tetragonal Sr2ZnMoO6; r2SCAN meta-GGA; density 5.79 g/cm³; energy above competing phases 2 meV/atom; cohesive energy 5.35 eV/atom
TaTe2Cl6 (P-1); HSE06 hybrid DFT; calculated least direct gap 1.26 eV
Ba7Al4Ge9 (Fmm2), (130) surface; r2SCAN meta-GGA; work function 3.34 eV
In5Bi2Te (Cm); RPBE (remark: on (001)); double layer's capacitance in RPBE 16.7 μF/cm²; potential of zero charge in RPBE -0.89 V
Sc2Zr3C4 (C2/m); DFT (PBEsol); shear modulus 115 GPa; Young's modulus 278 GPa
ErInTe2 (R-3m); r2SCAN meta-GGA; density 6.66 g/cm³; energy above competing phases 25 meV/atom
alpha-LiFeO2-type lithium indium oxide; HSE06 hybrid DFT; volume 10.9 Å³/atom
Sc2Al3 (Fdd2); r2SCAN meta-GGA; calculated band gap 0.00 eV
Ba3Sc2MoO9 (P-3m1); r2SCAN meta-GGA; shear modulus 89 GPa; Young's modulus 220 GPa
Ho3CuSi2 (Pnma); r2SCAN meta-GGA; volume 21.8 Å³/atom
Sc4CoNi2 (R-3m); r2SCAN meta-GGA; net magnetic moment 0.00 μB/atom
FeB (iron monoboride) (Cmcm); r2SCAN meta-GGA; largest atomic moment 2.00 μB; magnetisation 1.39 T; size of the spin polarisation at Fermi level 48 %; lead of parallel spins over the best other order 40 meV per magnetic atom; vs experiment: FeB (FeB type, Pnma): saturation moment per atom 0.56 μB (bulk magnetic measurements); FeB (Pnma): ordered moment 1.1 μB (for Fe, 4 K, magnetisation)
In3AlSb4 (P-43m); a fit to the RPA's screening (on r²SCAN's bands); inverse range of the screening 1.11 Å⁻¹
Bi3Se2Br (Cmmm), (041) surface; r²SCAN+rVV10 (remark: perhaps lowered by a distortion); surface energy 0.15 J/m2
W11Ru4 (P42/mnm); r2SCAN meta-GGA; shear modulus 136 GPa; Young's modulus 357 GPa
MgIrSn (Pnma); r2SCAN meta-GGA; density 8.98 g/cm³; energy above competing phases -2 meV/atom; cohesive energy 4.44 eV/atom; states at Fermi level 0.35 per eV per atom